When BaVN2 [P4/nmm] is calculated with PBEsol+DMFT, the largest lasting moment of a d shell in the paramagnet is 0.654 μB, the largest instantaneous moment of a d shell is 1.696 μB and the mass enhancement of the quasiparticles is 1.941. When SrMn2F6 [P-31m] is calculated with r²SCAN+SOC, the calculated band gap is 2.76 eV. When Nb6IrAl [Pm-3, No. 200] is calculated with MS-B86bl, the volume is 17.0 Å³/atom. When chalcopyrite ZnSnSb2 (+1.2% (001) biaxial strain) is calculated with r2SCAN, the lattice constant a is 6.387 Å, the lattice constant c is 12.52 Å, the density is 5.559 g/cm³, the mean distance to the nearest neighbour is 2.705 Å, the shortest distance from Sn to its first shell of neighbours is 2.843 Å and the longest distance from Sn to its first shell of neighbours is 2.843 Å. As measured, unstrained ZnSnSb2 (chalcopyrite, I-42d) has a = 6.273, c = 12.546 Å (298 K) and a density of 5.752 g/cm³ (X-ray). When In3Ga2AsBi4 [Imm2] is calculated with PET-MAD-S 1.6 (machine-learned potential) (remark: without LO-TO splitting), the highest zone-center phonon is 195 cm-1. When KLiO [P4/nmm] is calculated with HSE06 (remark: doubtful: it includes the strain energy of another functional's geometry), the formation energy is -1.43 eV/atom. When SrCaMgAsSb [Cmc21] is calculated with MS1, the electron effective mass is 0.32 m_e. When Nb2CSe2 [R-3m, No. 166] is calculated with r²SCAN+D3(BJ), the lowest optical phonon at the zone centre (negative if imaginary) is 110.1 cm⁻¹. When Sr2CdI6 [C2/m, No. 12] is calculated with vdW-DF3-opt1, the formation energy is -1.66 eV/atom. When CsRbBi2S4 [C2] (+2.4% shear strain between [100] and [010]) is calculated with PBEsol, the energy relative to the unstrained cell is 0.408 meV/atom and the shear stress is 0.157 GPa. We ran HSE06 on AgCuCl6 [P312, No. 149] and found that its volume is 21.7 Å³/atom. We ran r²SCAN50 on Zn2Cd4SeTe5 [P3m1] (+3% biaxial strain in the (0001) plane, other dimensions held) and found that its calculated smallest direct gap is 3.502 eV. We ran rev-vdW-DF2 on alpha-O [C2/m, No. 12] and found that its lowest optical phonon at the zone centre (negative if imaginary) is 20.08 cm⁻¹. We ran PET-OMAD-S (machine-learned potential) on CdZnSeTe [Cc] and found that its lowest optical phonon at the zone centre (negative if imaginary) is 42.47 cm⁻¹. When β-Si3N4 [P63/m] is calculated with LDA, the volume is 10.2 Å³/atom. In experiments on it, the volume is 10.40 Å³/atom (295 K, diffraction). We ran GFN1-xTB (tight binding) on GaAl5P6 [P-4m2, No. 115] and found that its volume is 21.6 Å³/atom. When Ga5PAsSb3 [R3m] (+1.6% biaxial strain in the (10-10) plane) is calculated with r2SCAN, the energy relative to the unstrained cell is 4.860 meV/atom and the mean in-plane stress, positive in tension is 1.896 GPa. When Pb6HgSe3Te4 [R3m] is calculated with HISS, the electron effective mass is 0.62 m_e. We ran r2SCAN on ordered Ga0.4Al0.6P0.6As0.4 [R3m, No. 160] (+0.5% (0001) biaxial strain) and found that its energy relative to the unstrained cell is 0.631 meV/atom and its mean in-plane stress, positive in tension is 0.939 GPa. We ran PBEsol on Ti4AuAg [P4/mmm, No. 123] and found that its lowest optical phonon at the zone centre (negative if imaginary) is 72.81 cm⁻¹. We ran PBEsol on SrCuZnGa2 [I-4m2, No. 119] and found that its bulk modulus is 66 GPa. We ran MACE-MPA-0+D3(BJ) (machine-learned potential) on K2ScInO4 [P2/m, No. 10] and found that its lowest optical phonon at the zone centre (negative if imaginary) is 111.0 cm⁻¹. We ran PBEsol on ordered Ba0.75Sr0.25Mg [Im-3m, No. 229] and found that its longitudinal speed of sound in a polycrystal is 3.212 km/s, its transverse speed of sound in a polycrystal is 1.843 km/s and its elastic Debye temperature is 181.0 K. When In2Al2P3As [R3m] is calculated with CAM-B3LYP+SOC, the calculated band gap is 4.11 eV.